Calculated properties

VWN$_2$ (Imm2, orthorhombic), -2% uniaxial strain along [100] by DFT-PBEsol -> volume 9.2 Å^3/atom
δ2-MoN, +3% uniaxial strain along [11-20], other dimensions held by vdW-DF-cx -> density of states within about 0.2 eV of the Fermi energy 0.485 states/eV per atom, mean Fermi speed 6.683 10⁵ m/s
CsSrCl$_3$ (P1, triclinic), +1.5% shear strain between [100] and [010] by DFT-PBE -> average nearest-neighbor distance 3.072 Å, shortest center-to-vertex distance in the Cl coordination polyhedron 2.854 Å, maximum distance from Cl to its first-shell neighbors 2.860 Å
ordered In$_{0.5}$Al$_{0.5}$P (R3m, rhombohedral) by r²SCAN+rVV10 -> m$_h$* (harmonic average over directions) 0.295 mₑ
EuGa$_4$ (I4/mmm, tetragonal), +4.5% biaxial strain in the (001) plane by LAK -> net magnetization 1.39 μB per atom [measured: unstrained EuGa4 (I4/mmm): saturation moment per atom 1.38 μB (single crystal, in a saturating field, saturation magnetization)]
open-framework Si (Si24), -1.2% uniaxial strain along [010] by MACE-MPA-0 (machine-learned potential) -> volume 21.6 Å^3/atom [measured: unstrained Si (Fd-3m): volume 20.02 Å³/atom (298 K, diffraction)]
ordered AlAs$_{0.5}$Sb$_{0.5}$ (P-4m2, tetragonal) by DFT (LDA) (remark: without LO-TO splitting) -> maximum zone-center phonon frequency (no LO-TO splitting) 362 cm^-1
Ba2Ge (Pnma), -1% uniaxial strain along [100] by DFT-PBE -> maximum distance from Ba to its first-shell neighbors 3.628 Å, mean transverse normal strain 0.293 %
CdGa$_2$Se$_4$ (P1, triclinic) by DFT-PBE (remark: doubtful: it includes the strain energy of another functional's geometry) -> energy relative to the I-4 ordering 30.82 meV per atom
LaAgO$_2$ (P-6m2, hexagonal), -3% biaxial strain in the (0001) plane by DFT-r2SCAN -> calculated direct gap E$_g$,dir 0.305 eV
ordered Zn$_{0.5}$Hg$_{0.5}$Te (P-4m2, tetragonal), +0.5% biaxial strain in the (001) plane by WC (remark: doubtful: the gap is so narrow that the bands may be crossed or inverted) -> calculated direct gap E$_g$,dir 0.115 eV
beta-GaN, +0.75% uniaxial strain along [001] by MACE-MPA-0 (machine-learned potential) -> E(ε) − E(0) 0.291 meV per atom, uniaxial tensile stress (negative in compression) 1.079 GPa
VCr2AlO6 (R3), -2% biaxial strain in the (0001) plane by DFT-PBE (remark: not the ground state) -> strain perpendicular to the (0001) plane 1.812 %
CdNiSe$_2$ (R3m, rhombohedral), +1.6% biaxial strain in the (0001) plane by DFT-PBE -> strain perpendicular to the (0001) plane -1.276 %
Ir$_2$NiCoAl$_8$ (C222, orthorhombic) by DFT-PBEsol -> density of states within about 0.4 eV of the Fermi energy 0.481 states/eV per atom
ZrSe2 (P21/c) by DFT-HSE06 -> calculated band gap E$_g$ 1.02 eV [measured: ZrSe2 (1T, P-3m1): band gap 1.1 eV]
MnGeO$_3$ ilmenite, +0.8% biaxial strain in the (0001) plane by rigid-ion Morse (force field) -> E(ε) − E(0) 1.768 meV per atom, average in-plane stress (tensile positive) 3.335 GPa
ordered NiSe$_{0.5}$S$_{0.5}$ (P-6m2, hexagonal), +5.4% shear strain between [1-100] and [0001] by DFT (LDA) -> mean Fermi speed 3.901 10⁵ m/s, E(ε) − E(0) 0.461 meV per atom, shear stress component 0.240 GPa
InGaZnO$_4$ (R3m, rhombohedral), +2.4% biaxial strain in the (0001) plane by DFT-PBEsol (remark: without LO-TO splitting) -> maximum zone-center phonon frequency (no LO-TO splitting) 624 cm^-1
cubic ScN, +3.6% biaxial strain in the (001) plane by WC -> E(ε) − E(0) 37.74 meV per atom, average in-plane stress (tensile positive) 13.67 GPa
CdHgSTe (P3m1, trigonal), +1.6% biaxial strain in the (0001) plane by revPBE -> volume 33.3 Å^3/atom
LiInTa$_2$N$_4$ (I-4m2, tetragonal) by PET-MAD-S 1.6 (machine-learned potential) -> C44 104.8 GPa, VRH Poisson's ratio 0.269, longitudinal wave speed c$_L$ in a polycrystal 6.285 km s⁻¹, polycrystalline transverse sound velocity 3.534 km s⁻¹, Debye temperature from elastic constants 532.6 K
Be$_3$HgS$_2$Te$_2$ (R3m, rhombohedral) by PBEsol+D3(BJ) -> formation energy from the elements -0.40 eV atom⁻¹
Ca$_2$ZrSnO$_6$ (P4/mmm, tetragonal), on the lattice of Sr2ZrSnO6 by HSE06@PBE -> calculated band gap E$_g$ 4.22 eV